Simulation summary

With B3LYP, we obtain for rock-salt LiI (remark: without LO-TO splitting) a top zone-centre optical mode of 28 cm⁻¹. Measurements on LiI (Fm-3m) find a highest zone-centre phonon of 144 cm⁻¹ (film, far-infrared transmission).